Simulation summary

Q: What does r2SCAN+rVV10, from the Fermi surface give for CsBa3 (Fm-3m)?
A: The average unscreened plasma frequency is 1.71 eV.

Task: estimate the r2SCAN+rVV10 result for MgRh2Se4 (Fd-3m).
Answer: formation energy from the elements -0.74 eV/atom

Task: estimate the HSE result for AgZnAuSiTe4 (I-4).
Answer: magnetic moment per atom 0.00 μB per atom

Task: estimate the r²SCAN result for MgTiTaN3 (P-6m2).
Answer: magnetic moment per atom 0.00 μB per atom

Task: estimate the r2SCAN+rVV10 result for HoMg2S3 (P-3m1).
Answer: minimum plasma energy over polarizations 1.30 eV, intermediate principal plasma energy normalized to the largest 1, integrated solar absorptance A_sol of an optically flat surface 65 %, visible light transmission (VLT) at 10 nm film thickness 84 %, LSPR quality factor −ε′/ε″ (λ = 1550 nm) 5.34 and reflectance R at λ = 1550 nm 67 %

Q: What does GGA-PBEsol give for HoRuB2 (Pnma)?
A: The electron-phonon-coupling-weighted log-average phonon energy is 26.7 meV, the London magnetic penetration depth of the defect-free crystal is 126 nm, the intrinsic coherence length ξ0 is 7 nm, the relative width of the superconducting gap distribution on the Fermi surface is 50 % and the product λ⟨ω²⟩ of EPC constant and mean square phonon frequency is 1484 meV².

Task: estimate the rev-vdW-DF2 result for Ba9Bi4C6H6Te4I5F17 (P3).
Answer: mean atomic volume 21.9 Å^3/atom

Task: estimate the HSE result for SnB12Cl12 (R3).
Answer: computed Eg (direct) 4.10 eV and computed band-gap energy (incl. SOC) 3.77 eV

Q: What does r²SCAN give for the (11-23) surface of V2Mo3 (R-3m)?
A: The E_surf is 3.37 J/m2.

Experimentally, LuPO4 (I41/amd) has a volume of 11.40 Å³/atom (diffraction).
Q: What does r²SCAN give for zircon-type LuPO4 (I41/amd)?
A: The mean atomic volume is 11.5 Å^3/atom.

Task: estimate the r2SCAN+U result for Mg9Fe3Al8Si12O48 (C2) (remark: the magnetic order is undecided).
Answer: site magnetic moment (max.) 3.56 Bohr magnetons, spontaneous magnetization 0.06 T and lowest energy among non-FM spin configurations, referenced to FM -1 meV per magnetic atom

Task: estimate the r2SCAN+rVV10 result for Mg2GeP2Se (I-4m2).
Answer: bulk modulus K 64 GPa

Q: What does r2SCAN0 give for CsPr2LuRe2O12 (R-3) (remark: 4f levels left out)?
A: The computed Eg (direct) is 5.31 eV.

Task: estimate the r2SCAN+U result for La2Cu2O5 (C2/c).
Answer: site magnetic moment (max.) 0.63 Bohr magnetons, spontaneous magnetization 0.00 T and lowest energy among non-FM spin configurations, referenced to FM -88.7 meV per magnetic atom

Task: estimate the r²SCAN result for NaLi7Cu4Pb2Sn2 (P-42m).
Answer: width of the transparency window above the lowest plasmon 0.21 eV, width of the photon-energy interval showing hyperbolic behaviour 0.00 eV, C*ab 58, CIE L* 54, colour coordinate a* 55 and b* (yellowness/blueness) -19

Q: What does ensemble Monte Carlo (on r2SCAN's valleys corrected by HSE06) give for wurtzite ZnSe (bands: hse06, direction: fastest, kelvin: 300, field: 100, length: 50)?
A: The average electron velocity over the first 50 nm at 100 kV/cm is 3.55 10⁷ cm/s and the Monte Carlo electron mobility along the field is 900 cm² V⁻¹ s⁻¹.